crystal  space group  case  observed  method  remark  result
indium gallium aluminum nitride (InGaAlN3)  #8  neutral nitrogen-site vacancy (next to 1 Al, 1 Ga and 2 In), relative to the pure elements, supercell of 36 atoms  -  LDA  doubtful: it includes the strain energy of another functional's geometry  E_form 3.1 eV
3R-MoSe2  R3m  sheet, 3 layers  -  HSE06@PBE  doubtful  ionization energy 5.1 eV
rhombohedral GST124  -  neutral germanium-site vacancy, relative to the pure elements, supercell of 28 atoms  -  SevenNet-l3i5 (machine-learned potential)  -  E_form 1.1 eV
hcp cobalt(10-10) slab  #194  thickness t = 12.8 Å  bulk Co (P63/mmc): band gap = 0 eV (a metal, no gap)  GGA-PBEsol  -  computed E_gap 0.0 eV
Pb3S2Se  #71  neutral selenium-site vacancy, 30-atom host supercell  -  r²SCAN+rVV10  -  computed largest spacing between adjacent energy levels near the Fermi level 0.308 eV; computed occupied-unoccupied gap 0.308 eV
Mg2GeO4 (magnesium orthogermanate)  #74  neutral magnesium-site vacancy (site 1 of 3), 28-atom host supercell  -  GGA-PBEsol  -  mean radial shift ⟨Δr⟩ of the defect's first neighbours (negative if inward) 0.086 Å; displacement d_max of the most displaced host atom 0.184 Å
WS2 (tungsten disulfide)  #194  2D sheet, 3-layer  bulk WS2 (P63/mmc): smallest direct gap = 1.97 eV (spectroscopic ellipsometry)  r²SCAN  -  computed lowest direct band-gap energy E_dir 1.989 eV
Cd5S2SeTe2(11-20) slab  #160  thickness t = 8.7 Å  -  LAK  -  computed E_gap 1.9 eV
Mn-Ga compound MnGa4  #229  neutral antisite gallium on the manganese sublattice, 30-atom host supercell  -  TPSS  -  near-Fermi-level density of states (DOS, window half-width ≈ 0.4 eV) 0.407 states/eV per atom; spin polarisation in the vicinity of the Fermi level 6.00 %; total magnetization of the cell 1.93 Bohr magnetons; highest spin moment of any atom 1.347 Bohr magnetons
Sn3GeSe8  #12  -  -  LDA  -  near-Fermi-level density of states (DOS, window half-width ≈ 0.4 eV) 0.192 states/eV per atom
Ge2STe(010) slab  #8  thickness t = 8.1 Å  -  GGA-PBE  -  surface energy per unit area 0.2 J m⁻²
Li-Zn compound LiZn  #65  -  LiZn (Fd-3m): volume = 15.14 Å³/atom (diffraction)  PET-MAD-S 1.6 (machine-learned potential)  -  V/N 14 Å³ per atom
Li16Nb2N8O  #148  neutral nitrogen-site vacancy (site 1 of 2), 27-atom host supercell  -  LAK  -  highest spin moment of any atom 0.417 Bohr magnetons
Sc6InGaAl4N12  #2  -  -  PET-OMat-S (machine-learned potential)  -  isotropic shear modulus μ (Hill approximation) 122.0 GPa; isotropic Young's modulus in the Voigt–Reuss–Hill (VRH) scheme 305.2 GPa; maximum zone-centre vibrational frequency of the computational cell 685.4 cm^-1; enthalpy of mixing ΔH_mix from the C2/m end members Sc3InAl2N6 and Sc3GaAl2N6 3.601 meV per atom
B3 zinc oxide  -  neutral oxygen-site vacancy, in the zinc-rich limit, using a cell of 32 atoms  -  SevenNet-l3i5 (machine-learned potential)  -  E_form 1.1 eV
palladium platinum mercury telluride (PdPt3Hg2Te6)  #164  -  -  PW91  -  near-Fermi-level density of states (DOS, window half-width ≈ 0.4 eV) 0.277 states/eV per atom; enthalpy of mixing ΔH_mix from the P-3m1 end members Pt2HgTe3 and Pd2HgTe3 0.586 meV per atom
BaCd3O4  Pm-3m  -  -  GGA-PBEsol  doubtful: it includes the strain energy of another functional's geometry  formation enthalpy -1.2 eV atom⁻¹
2H-gallium antimonide(10-10) slab  -  thickness t = 3.7 Å  GaSb (zinc blende, F-43m): electron affinity = 4.06 eV  GGA-PBEsol  -  electron affinity 3.8 eV
In6Te5S  #8  -  -  PBE+D3(BJ)  -  volumetric mass density 6.349 g/cm3; mean nearest-neighbour (NN) spacing 2.804 Å; cell parameter a 12.20 Å; b 4.365 Å; lattice parameter c 14.21 Å; angle between the a and c axes of the conventional cell 110.0 degrees
indium gallium aluminum antimonide (InGaAlSb3)  #156  (11-20) slab, thickness t = 4.4 Å  -  GGA-PBEsol  -  ionization energy 5.0 eV
RbLuOS  R3m  neutral Rb interstitial, 28-atom cell, from the pure elements  -  PBE+D3(BJ)  doubtful: it includes the strain energy of another functional's geometry  E_form 4.3 eV
NbWS2Se2  -  2D sheet  -  PBEsol+SOC  doubtful  near-Fermi-level density of states (DOS, window half-width ≈ 0.4 eV) 0.473 states/eV per atom
Pd-Ni compound PdNi  #166  (10-10) slab, thickness t = 3.8 Å  -  MEAM (force field)  -  surface energy per unit area 1.5 J m⁻²
InAs (indium arsenide)  -  -  volume = 27.79 Å³/atom (diffraction)  MACE-MPA-0 (machine-learned potential)  -  V/N 30 Å³ per atom